Computed values

crystal & symmetry & system & experiment & method & volume [A^3/atom] \\
\hline
Al5As2Sb3 & R3m & - & - & WC & 26.9 \\
In2Ga3NAs4 & R3m & +3% biaxial strain in the (0001) plane & - & DFT-r2SCAN & 23.3 \\
La4NiPt3Si4 & C2 & - & - & DFT-PBEsol & 21.1 \\
Pb$_{4}$SiGe$_{5}$ & #8 & - & - & DFT (LDA) & 27.0 \\
BaCaSnO$_{4}$ & #63 & - & - & DFT-r2SCAN & 15.1 \\
1T-PdS$_{2}$ & - & - & PdS2 (Pbca): volume = 18.99 Å³/atom (diffraction) & r2SCAN+rVV10 & 17.5 \\
Co$_{3}$Pt$_{3}$Ni$_{2}$ & #69 & - & - & PET-OMat-S (machine-learned potential) & 12.8 \\
SnGe$_{5}$Si$_{2}$ & #35 & +3% biaxial strain in the (001) plane & - & DFT (LDA) & 24.0 \\
Sr2CuO3 & Immm & +2% biaxial strain in the (010) plane & unstrained Sr2CuO3 (Immm): volume = 14.54 Å³/atom (diffraction) & DFT-PBEsol & 14.6 \\
YLuO4 & C2/m & - & - & MACE-MPA-0 (machine-learned potential) & 12.7 \\
Al$_{3}$GaC$_{2}$O$_{2}$ & #42 & -1.6% uniaxial strain along [010] & - & DFT (LDA) & 11.0 \\
PtGaSi & F-43m & - & - & DFT-r2SCAN & 16.7 \\
Hg$_{4}$CdSeTe$_{4}$ & #160 & - & - & r2SCAN+rVV10 & 33.6 \\
B5N3PAs & Imm2 & at 4 GPa & - & GFN1-xTB (tight binding) & 8.3 \\
Ti4AlC2S & P-6m2 & - & - & WC & 13.0 \\
Al$_{2}$NP & #160 & at 5 GPa & - & DFT-PBEsol & 14.3 \\